Simulation summary

Calculations on Al2TiI2Br6 [No. 12] with r2SCAN+U+rVV10 yield a magnetic transition temperature (MFA) of 8.2 K, a Curie-Weiss temperature θ_CW of -8.3 K, a bandwidth of spin-wave excitations of 2.1 meV, a maximum magnon velocity of 2.1 km s⁻¹ and a min. magnon speed of 0.11 km s⁻¹.
With r²SCAN, we obtain for Cs2BiCu3F12 [No. 166] a calculated band gap of the insulating spin channel of 3.50 eV.
With r2SCAN+U, we obtain for tetratitanium heptaoxide (Ti4O7) [No. 12] a V/N of 13 Å³ per atom. In the lab, Ti4O7 (P-1) shows a volume of 10.56 Å³/atom (diffraction).
With r2SCAN+rVV10, we obtain for Ba2LaPt [No. 38] a worst-axis resistivity scaling figure of merit ρ_0 × λ of 45.3 ×10⁻¹⁶ Ω m² and a current spin polarisation P of -1 %.
With r²SCAN, we obtain for Na3TcO4 [No. 13] an electric field gradient V_zz at Tc of -7.01 ×10²¹ V/m², a Tc-site field-gradient asymmetry parameter of 0.08, a magnitude of C_Q(Tc) of 21.9 MHz and a frequency of the uppermost Tc NQR line of 3.64 MHz.
With r2SCAN+rVV10, we obtain for TiGeTe4 [Cmc21] an E above hull of 8 meV atom⁻¹, a cohesion energy of 3.60 eV per atom, a density of 6.17 g/cm3 and an energy of formation including the spin-orbit interaction of -0.430 eV per atom.
Calculations on Na3AmI6 [No. 5] with r2SCAN+rVV10 yield a d_NN(Am–I) of 3.10 Å and a d_NN(Na–I) of 3.16 Å.
Calculations on Nd3OsO7 [Cmcm] with r²SCAN yield a maximum atomic-sphere spin moment excluding 4f moments of 1.32 μB and an energy of the most stable non-altermagnetic spin configuration with respect to the most stable altermagnetic one of -3.2 meV per magnetic atom.